Calculated properties

When NbTaAl (Imma) is calculated with DFT (PBEsol), the incompressibility is 171 GPa.

We ran MACE-MPA-0 (machine-learned potential) on Pd3Cu2AuIn6 (R-3) and found that its incompressibility is 70 GPa.

We ran MACE-MPA-0 (machine-learned potential) on Lu2Rh3Ge (R-3m) and found that its incompressibility is 147 GPa.

We ran DFT (PBEsol) on CuSnTe2 (R-3m) and found that its incompressibility is 66 GPa.

When titanium orthosilicate (Pnc2) is calculated with HSE06 hybrid DFT, the incompressibility is 283 GPa.

We ran PET-OMat-S (machine-learned potential) on CaLaAgTe3 (P2_1/m) and found that its incompressibility is 36 GPa.

We ran DFT (PBEsol) on Sr2AuGa3 (P-6m2) and found that its incompressibility is 42 GPa.

We ran rVV10 on WHf3Te8 (P-6m2) and found that its incompressibility is 35 GPa.

We ran DFT (PBEsol) on Ag4Au2TaNbSe4S4 (Pmm2) and found that its incompressibility is 31 GPa.

We ran DFT (PBEsol) on RuBiSe (P2_1/c) and found that its incompressibility is 123 GPa.

When L12 TiAl3 (Pm-3m) is calculated with DFT (PBEsol), the incompressibility is 112 GPa. Experimentally, TiAl3 (I4/mmm) has a bulk modulus of 97 GPa (ultrasonic pulse echo).

We ran MACE-MPA-0 (machine-learned potential) on Mg4PdAg (P4/mmm) (remark: doubtful: it relaxed to a cell whose proportions differ from the given one's by over 8%) and found that its incompressibility is 52 GPa.

When Co3PtAl4 (R3) is calculated with PET-OMat-S (machine-learned potential), the incompressibility is 162 GPa.

When YScPd2Ga2 (P-3m1) is calculated with PET-OMAD-S (machine-learned potential), the incompressibility is 98 GPa.

We ran DFT (PBEsol) on YZrInGa (P4mm) and found that its incompressibility is 86 GPa.

When TlCdFI2 (P2_1/m) is calculated with rVV10, the incompressibility is 17 GPa.